Calculated properties

We ran DFT (r2SCAN) on Sc2Tc2O7 (Fd-3m) and found that its shear elastic modulus is 100 GPa and its E-modulus is 258 GPa.
When manganite (manganese oxyhydroxide) is calculated with r2SCAN+U, the shear elastic modulus is 70 GPa and the E-modulus is 174 GPa.
When Cm6NiTe2 (P-62m) is calculated with DFT (r2SCAN), the shear elastic modulus is 29 GPa and the E-modulus is 73 GPa.
We ran DFT (r2SCAN) on magnesium metasilicate post-perovskite and found that its shear elastic modulus is 130 GPa and its E-modulus is 326 GPa. When MgSiO3 (orthorhombic perovskite (Pbnm), Pnma) is measured, the shear modulus is 175 GPa (300 K, Brillouin light scattering). When MgSiO3 (phase not stated) is measured, the Young's modulus is 90 GPa (ceramic).
When LiMnTiO4 (P3121) is calculated with r2SCAN+U, the shear elastic modulus is 62 GPa and the E-modulus is 159 GPa.
When MnOs (Pm-3m) is calculated with DFT (r2SCAN), the shear elastic modulus is 140 GPa and the E-modulus is 355 GPa.
When magnesium metaborate (P21/c) is calculated with DFT (r2SCAN), the shear elastic modulus is 108 GPa and the E-modulus is 265 GPa.
We ran DFT (r2SCAN) on Fe2Co (I4/mmm) and found that its shear elastic modulus is 105 GPa and its E-modulus is 268 GPa.
We ran DFT (LDA) on Ti5W (C2/m) and found that its shear elastic modulus is 34 GPa and its E-modulus is 94 GPa.
When B2O2S (Cm) is calculated with r2SCAN+rVV10, the shear elastic modulus is 11 GPa and the E-modulus is 27 GPa.
We ran DFT (r2SCAN) on MgWN2 (R3m) and found that its shear elastic modulus is 210 GPa and its E-modulus is 503 GPa.
We ran DFT (r2SCAN) on Zr4TaNbN6 (P-62m) and found that its shear elastic modulus is 119 GPa and its E-modulus is 306 GPa.
When phosphorus monoxide (P-1) is calculated with r2SCAN+rVV10, the shear elastic modulus is 16 GPa and the E-modulus is 40 GPa.
When tetragonal dimanganese boride is calculated with DFT (r2SCAN), the shear elastic modulus is 175 GPa and the E-modulus is 414 GPa.
We ran DFT (r2SCAN) on Cr4Tc2NiAl2B6 (Cmmm) and found that its shear elastic modulus is 158 GPa and its E-modulus is 388 GPa.
When CoNiGaAs (Pmn21) is calculated with DFT (r2SCAN), the shear elastic modulus is 73 GPa and the E-modulus is 188 GPa.
When AgFeSiO4 (I-4) is calculated with r2SCAN+U, the shear elastic modulus is 23 GPa and the E-modulus is 62 GPa.
We ran DFT (r2SCAN) on YCoIn2 (P2/m) and found that its shear elastic modulus is 36 GPa and its E-modulus is 93 GPa.
When SiAs4O12 (P21/c) is calculated with DFT (r2SCAN), the shear elastic modulus is 64.4 GPa and the E-modulus is 148 GPa.
When CrS (F-43m) is calculated with DFT (r2SCAN), the shear elastic modulus is 8 GPa and the E-modulus is 23 GPa.
We ran DFT (r2SCAN) on ScNiSb (F-43m) and found that its shear elastic modulus is 7 GPa and its E-modulus is 20 GPa.
We ran DFT (r2SCAN) on Y3ScO6 (R-3) and found that its shear elastic modulus is 68 GPa and its E-modulus is 179 GPa.
When chalcopyrite MgSiAs2 (I-42d) is calculated with r2SCAN+rVV10, the shear elastic modulus is 32 GPa and the E-modulus is 82 GPa.
We ran DFT (r2SCAN) on Ag3Ni2O6 (P63/mcm) and found that its shear elastic modulus is 35 GPa and its E-modulus is 97 GPa.
We ran DFT (r2SCAN) on GaGeO3 (P-31m) and found that its shear elastic modulus is 64 GPa and its E-modulus is 165 GPa.
When Nb7O8 (Cmmm) is calculated with DFT (r2SCAN), the shear elastic modulus is 124 GPa and the E-modulus is 316 GPa.
When Ti2IrO6 (P21/c) is calculated with r2SCAN+U, the shear elastic modulus is 99 GPa and the E-modulus is 263 GPa.
When maricite-type AgMnVO4 is calculated with r2SCAN+U, the shear elastic modulus is 35 GPa and the E-modulus is 95 GPa.
We ran r2SCAN+U on NaCu2ScF8 (P4/mcc) and found that its shear elastic modulus is 45 GPa and its E-modulus is 114 GPa.
We ran r2SCAN+U on Fe3O5 (P21/c) and found that its shear elastic modulus is 45 GPa and its E-modulus is 118 GPa.
When Mg3NiO4 (Pm-3m) is calculated with DFT (r2SCAN), the shear elastic modulus is 130 GPa and the E-modulus is 314 GPa.
We ran r2SCAN+U on Ba3LaMo3O12 (R3c) and found that its shear elastic modulus is 9 GPa and its E-modulus is 26 GPa.